{"formula": "BaYTe₂F", "sg": "#123", "xc": "PBEsol0", "calculated bandgap [eV]": 2.11}
{"formula": "CdZr₂Al", "sg": "#123", "xc": "DFT-HSE06", "calculated bandgap [eV]": 0.00}
{"formula": "GaTaO₄", "sg": "#65", "case": "+2% axial strain in the [100] direction", "xc": "QSGW", "calculated bandgap [eV]": 4.60, "expt.": "unstrained GaTaO4 (P2/c): band gap 4.61 eV (powder, diffuse reflectance)"}
{"formula": "HgPbCl6", "sg": "R-3", "xc": "DFT-HSE06", "calculated bandgap [eV]": 1.60}
{"formula": "MgMnPt₂", "sg": "#47", "case": "pressure: 3 GPa", "xc": "DFT-HSE06", "calculated bandgap [eV]": 0.00}
{"formula": "B₂AsN", "sg": "#115", "xc": "r²SCAN+rVV10", "remark": "doubtful: the gap is so narrow that the bands may be crossed or inverted", "calculated bandgap [eV]": 0.12}
{"formula": "TiNb₂RuN₄", "sg": "#25", "xc": "rVV10", "calculated bandgap [eV]": 0.00}
{"formula": "LaAuSb2", "sg": "P4/nmm", "case": "on the lattice of LaCoSb2", "xc": "DFT-PBEsol", "calculated bandgap [eV]": 0.00, "expt.": "unstrained LaAuSb2 (P4/nmm): band gap 0 eV (a metal, no gap)"}
{"formula": "Zr5TaC2N4", "sg": "P-6m2", "xc": "DFT-r2SCAN", "calculated bandgap [eV]": 0.00}
{"formula": "LaRhH₆", "sg": "#166", "xc": "PBEsol+U+SOC", "calculated bandgap [eV]": 1.66}
{"formula": "Ag₄ZnCuAl₂", "sg": "#65", "case": "cell parameters taken from Pd₄ZnCuAl₂", "xc": "vdW-DF-cx", "calculated bandgap [eV]": 0.00}
{"formula": "Rb₂ScAgCl₆", "sg": "#225", "xc": "DFT-HSE06", "calculated bandgap [eV]": 4.96}
{"formula": "Ca₂Ga₄SO₇", "sg": "#160", "xc": "DSH", "calculated bandgap [eV]": 4.37}
{"formula": "NaGaSTe", "sg": "#9", "xc": "DFT-PBEsol", "calculated bandgap [eV]": 1.98}
{"formula": "Ca₂VO₃", "sg": "#71", "case": "+0.8% axial strain in the [010] direction", "xc": "HISS", "calculated bandgap [eV]": 4.60}
{"formula": "RbBe2F5", "sg": "C2", "case": "+6.75% shear strain between [001] and [010]", "xc": "HISS", "calculated bandgap [eV]": 10.49}
{"formula": "Rb₂VI₃F", "sg": "#71", "case": "cell parameters taken from K₂VI₃F", "xc": "HSEsol", "calculated bandgap [eV]": 2.53}
{"formula": "LiTaIrAl", "sg": "#216", "case": "pressure: 8 GPa", "xc": "DFT-HSE06", "calculated bandgap [eV]": 1.03}
{"formula": "K₃AlGa₂Sb₃H₃", "sg": "#8", "xc": "r²SCANh", "calculated bandgap [eV]": 2.06}
{"formula": "Cu₂CdSnSeTe₃", "sg": "#8", "case": "+1.5% axial strain in the [010] direction", "xc": "HISS", "calculated bandgap [eV]": 1.06}
{"formula": "InCuS₂", "sg": "#156", "xc": "DFT (LDA)", "remark": "doubtful: the gap is so narrow that the bands may be crossed or inverted", "calculated bandgap [eV]": 0.13, "expt.": "InCuS2 (chalcopyrite, I-42d): band gap 1.53 eV"}
{"formula": "GaAlN₂", "sg": "#166", "xc": "DFT-HSE06", "calculated bandgap [eV]": 3.75}
{"formula": "Na3PSe4", "sg": "Pmn21", "case": "on the lattice of Ag3PSe4", "xc": "HSEsol", "calculated bandgap [eV]": 2.33}
{"formula": "Ga₄Sb₃P", "sg": "#215", "xc": "HISS", "calculated bandgap [eV]": 0.80}
{"formula": "Sr₂Li₂HfSe₅", "sg": "#12", "case": "ε_biax = -1.5% in the (001) plane, all other strains zero", "xc": "BEEF-vdW", "calculated bandgap [eV]": 0.80}
{"formula": "Ag₂InGaTe₄", "sg": "#82", "case": "pressure: 2 GPa", "xc": "DFT-HSE06", "calculated bandgap [eV]": 1.22, "expt.": "AgGa0.5In0.5Te2 (alloy, I-42d): band gap 1.16 eV (film, 295 K, optical absorption edge)"}
{"formula": "HgTl₂F₂", "sg": "#139", "xc": "DFT-HSE06", "calculated bandgap [eV]": 1.49}
{"formula": "RbKAuSb", "sg": "Ama2", "xc": "N12-SX", "calculated bandgap [eV]": 1.52}
{"formula": "Al₃BN₃P", "sg": "#156", "xc": "DFT-HSE06", "calculated bandgap [eV]": 2.41}
{"formula": "SrAgAuGe₂", "sg": "#119", "xc": "DFT-HSE06", "calculated bandgap [eV]": 0.00}
{"formula": "Y₆P₃TeS₂", "sg": "#12", "case": "shear strain of +3.38% between the [100] and [010] directions", "xc": "WC", "calculated bandgap [eV]": 0.00}
{"formula": "PdNiCl₆", "sg": "#148", "xc": "DFT-HSE06", "remark": "not the ground state", "calculated bandgap [eV]": 1.81}